{"formula": "calcium cyanate", "sg": "R3c", "xc": "r²SCAN", "bandgap pressure coefficient αP [meV/GPa]": -66.8, "computed dE_g/d ln V [eV]": 4.28, "computed derivative of the smallest direct gap with respect to ln V [eV]": 4.00, "incompressibility K [GPa]": 64.0}
{"formula": "cadmium monoxide", "sg": "P3m1", "xc": "r²SCAN", "bandgap pressure coefficient αP [meV/GPa]": -1.1, "computed dE_g/d ln V [eV]": 0.11, "computed derivative of the smallest direct gap with respect to ln V [eV]": 0.11, "incompressibility K [GPa]": 106, "experiment": "CdO (Fm-3m): bulk modulus = 150 GPa (powder, high-pressure X-ray diffraction)"}